Simulation summary

Calculations on PaPd2Ge2 (I4/mmm) (element: Ge) with PBEsol, harmonic yield a DFT-PBEsol per-axis ⟨u²⟩^(1/2) of Ge at T = 298 K of 0.097 Å. With an independent-particle absorption spectrum (r²SCAN, shifted to HSE06's gap), we obtain for MgTiF₆ (magnesium hexafluorotitanate) (R3̄) a double refraction for 589 nm light of 0.001, an index of refraction at 589 nm of 1.52 and a theoretical optical absorption edge minus bandgap of 0.02 eV. Calculations on CaGaN (P4/nmm) with HSE yield a formation energy per atom of -0.70 eV per atom. Calculations on K2Zn(CO3)2 (C2/m) with r²SCAN yield a mass density of 3.31 g/cm³. With r²SCAN, we obtain for CrB-type niobium monoboride a mass density of 7.54 g/cm³, a cohesive energy (E_coh) of 7.16 eV per atom and an electronic DOS g(EF) of 0.233 per eV per atom. Measurements on it find a density of 7.57 g/cm³ (δ, orthorhombic, theoretical density). Calculations on LaCd2SbO6 (R-3) with r²SCAN yield an electron effective mass of 0.38 m_0. With self-consistent phonons (a learned potential corrected by r²SCAN, on DFT's structure as the potential relaxed it when warm), we obtain for SrAlSiH (P3m1) (temperature: 300) a static frequency of the softest supercell mode at 300 K from SCPH with an r2SCAN-corrected MLIP of 53 cm^-1, a static frequency of the softest cell-doubling mode at 300 K (SCPH, r2SCAN-corrected potential) of 89 cm^-1, a static frequency of the lowest Γ-point optical phonon at 300 K from SCPH with an r2SCAN-corrected potential of 148 cm^-1, a static frequency of the softest zone-centre optic mode, when that mode is polar, from SCPH at 300 K using an r²SCAN-corrected interatomic potential of 148 cm^-1, an anharmonicity measure σ at 300 K from SCPH with an r2SCAN-corrected potential of 0.30 and a vibrational contribution to the free energy at 300 K by SCPH with an interatomic potential corrected to the r2SCAN level of 42.9 meV/atom. With GGA-PBEsol, we obtain for LiCaGa (Pnma) (wavelength: 350, thickness: 10) a lowest principal plasma energy of 3.43 eV, a middle principal plasma frequency normalised by the highest of 0.99, a reflectivity at 350 nm of 38 %, a plasmonic FOM (−Re ε/Im ε) at 350 nm of 0.34, a lightness L* of 86 and an a* of -1. With HSE, we obtain for Ba2BiAlO6 (Fm-3m) a mean atomic volume of 13.3 Å^3/atom. Calculations on K₃InP₂ (Ibam) with r²SCAN+rVV10 yield a pressure coefficient of the mean refractive index of -16.74 10⁻³ per GPa, a highest photoelastic stress coefficient of 30.6 per TPa, a max. AOFM for longitudinal acoustic waves of 26.46 10⁻¹⁵ s³/kg and a largest Brillouin scattering figure of merit n⁷p²/ρv of 98.0 10⁻⁹ m² s/kg. Calculations on spinel zinc aluminum selenide with r²SCAN (remark: without LO-TO splitting) yield an ω_max(Γ) of 385 cm^-1. Calculations on LiLuTe2 (R-3m) with r²SCAN, of the electrons alone, at long wavelengths yield a birefringence of 0.278 and a refr. index of 2.746. With r²SCAN's bands with HSE06's correction to the gap (with spin-orbit coupling), we obtain for PbPtCl₆ (lead hexachloroplatinate) (R3̄m) a theoretical band gap with SOC (negative for band overlap) of 2.47 eV. With GGA-PBE, we obtain for NbRuH6 (Fm-3m) a maximum magnetic moment on an individual atom of 0.56 Bohr magnetons, a μ_0M_s of 0.13 T, an absolute value of the spin polarization at EF of 100 % and a magnetic energy difference ΔE = E_other − EFM (lowest-energy other order) of 31 meV per magnetic atom. With r²SCAN, we obtain for scheelite zirconium germanate a highest Γ-point phonon frequency without LO–TO splitting of 794 cm^-1, a position of the strongest Raman peak between 120 and 400 cm⁻¹ of 373 cm^-1, a Raman scattering efficiency of the strongest peak in the 120–400 cm⁻¹ range of 129.3 10⁻⁹ per cm and steradian, a total Raman efficiency S_tot in the 120–400 cm⁻¹ window without LO lines of 223.4 10⁻⁹ per cm and steradian and a fraction of the full spectrum's integrated Raman intensity due to the strongest line from 120 to 400 cm⁻¹ of 26 %. Measurements on it find a highest zone-centre phonon of 802 cm⁻¹ (powder, Raman spectroscopy). Calculations on PdP4S5 (P21/m) with r²SCAN+rVV10 yield a static dielectric constant of 7.1. With phonons at Γ and the response to a field (r²SCAN+D3), we obtain for CaAlTeBr3 (P3m1) (temperature: 300, carriers: holes, doping: 19) a static relative permittivity supplied to AMSET of 6.0 and a ħω_po of 26 meV. Calculations on Sr2AuN (Cmcm) with rev-vdW-DF2 yield a formation energy per atom of -0.76 eV per atom. With HSE06+D3, we obtain for Hg₂CdCl₄ (C2/m) a decomposition energy ΔEd (compound minus competing phases) of 39 meV/atom. Calculations on WSeBr4 (I4) with r²SCAN+D4 yield a theoretical Kane energy at the minimum direct band gap of 0.04 eV and a theoretical optical absorption edge minus bandgap of 0.08 eV. Calculations on monoclinic Rb₂KLuF₆ with r²SCAN yield a formation energy per atom of -3.56 eV per atom. With r²SCAN, we obtain for Nb₂MoAu₂ (I4/mmm) a mass density of 13.09 g/cm³, a decomposition energy ΔEd (compound minus competing phases) of -26 meV/atom, a cohesive energy (E_coh) of 5.25 eV per atom and an electronic DOS g(EF) of 0.53 per eV per atom. Calculations on LiAl(SO₄)₂ (lithium aluminum sulfate) (C2/m) with HSE yield a theoretical lowest direct bandgap of 8.19 eV. With r²SCAN+rVV10, we obtain for RbKTe₂ (P6̄2m) a mass density of 3.55 g/cm³, a decomposition energy ΔEd (compound minus competing phases) of 28 meV/atom and a cohesive energy (E_coh) of 2.69 eV per atom. With r²SCAN, we obtain for YNiSb₂ (P4/nmm) a theoretical band gap of 0.00 eV. With r²SCAN, we obtain for Li₆MgO₄ (R3̄m) a mean atomic volume of 8.1 Å^3/atom. Calculations on Y₂AgHg₃ (Pmm2) with r²SCAN+rVV10 yield a mean atomic volume of 22.9 Å^3/atom. Calculations on LaAgO2 (P3m1) with r²SCAN yield a mean atomic volume of 17.4 Å^3/atom. Calculations on AlTe (aluminum monotelluride) (P6₃/mmc) with HSE06 with spin-orbit coupling yield an offset of the lowest direct bandgap above the fundamental bandgap (HSE06 hybrid functional with spin–orbit interaction) of 1.05 eV and a HSE06 band gap reduction due to spin-orbit coupling of 0.10 eV. With r²SCAN+rVV10, we obtain for CdSnAs2 (R-3m) a mean atomic volume of 22.5 Å^3/atom. With r²SCAN+rVV10, we obtain for 2H-niobium diselenide (P6₃/mmc) a mass density of 6.22 g/cm³, a decomposition energy ΔEd (compound minus competing phases) of -48 meV/atom, a cohesive energy (E_coh) of 5.07 eV per atom and an electronic DOS g(EF) of 0.33 per eV per atom. In experiments on NbSe2 (P63/mmc), the density is 6.3 g/cm³ (2H). With r²SCAN+rVV10, we obtain for Tl₂CdSnSe₄ (I4̄2m) a static dielectric constant of 24.5.